Computed values

Within MS1, β-HgS (F-43m) (+0.75% biaxial strain in the (001) plane) is found to have a ΔE vs. the undeformed cell of 0.313 meV/atom and a mean in-plane stress (negative in compression) of 0.316 GPa.
Within DFT-LDA, Co3Ir2Si5 (C2/m) (remark: doubtful: it includes the strain energy of another functional's geometry) is found to have a heat of formation of -0.50 eV atom⁻¹.
Within GW (G₀W₀@PBEsol), MoTe2 (P-6m2) (under 2 GPa) is found to have a theoretical band gap E_g of 0.92 eV. When MoTe2 (2H, P63/mmc) at ambient pressure is measured, the band gap is 1.0 eV.
Tl2PbGe2Te4 (C2/m) (lattice parameters set to Cs2PbGe2Te4 values) was studied in HSE06 hybrid DFT, where its theoretical direct gap E_g,dir equals 1.051 eV.
Within LAK, Au3AgPb4 (R3m) is found to have a V/N of 27.9 A^3/atom.
Bi2LaGaO6 (R3) was studied in DFT (PBEsol), where its V/N equals 14.6 A^3/atom.
SrCu2SbF8 (P-1) was studied in r2SCAN meta-GGA, where its highest spin magnetic moment among all atomic sites equals 0.430 μ_B.
W2Co3Cu (R-3m) (on the lattice of Nb2Co3Cu) was studied in DFT-LDA, where its total magnetic moment per atom equals 0.00 Bohr magnetons per atom.
Within r2SCAN+D3(BJ), C10H6N4O4 (Fmmm) (under 1.5 GPa) is found to have an a-axis length of 5.669 Å, a b-axis lattice constant of 8.721 Å, a c-axis length of 17.11 Å, a ρ_calc of 1.933 g/cm³, an average distance from each atom to its closest neighbor of 1.179 Å and a shortest N–X distance (X in the first shell) of 1.055 Å. When C10H6N4O4 (Fmmm) is measured, a = 6.117, b = 8.97, c = 17.25 Å (293 K, diffraction, on the paper's own axes).
Within r2SCAN+D3(BJ), LaZn3O4 (Pm-3n) is found to have a heat of formation of -1.87 eV atom⁻¹.
Within PET-MAD-S 1.6 (machine-learned potential), CaYZn2Ga4 (Amm2) is found to have a bulk modulus B_0 of 64 GPa.
Within revTPSS, Fe12Co3Ni (Pm-3m) is found to have an average DOS within approximately ±0.4 eV of the Fermi level of 0.646 states/eV per atom, a degree of spin polarisation around E_F of -18.74 % and a highest spin magnetic moment among all atomic sites of 2.662 μ_B.
Within DFT (PBEsol), Ti3Au5 (P4/mmm) ([001]–[100] shear strain: +0.75%) (remark: doubtful: the run may have ended in a false, metastable or unconverged electronic or spin state) is found to have an average DOS within approximately ±0.2 eV of the Fermi level of 0.926 states/eV per atom and a highest spin magnetic moment among all atomic sites of 0.000 μ_B.
Within MACE-MPA-0 (machine-learned potential), BeAg2SnTe3S (P1) is found to have a V/N of 28.3 A^3/atom.
Within DFT (PBEsol), CsNa2As (Pmmn) is found to have a V/N of 33.0 A^3/atom.
Rb2InGaAs2O (Cm) (at 4 GPa) was studied in DD-RSH-CAM, where its theoretical band gap E_g equals 2.19 eV.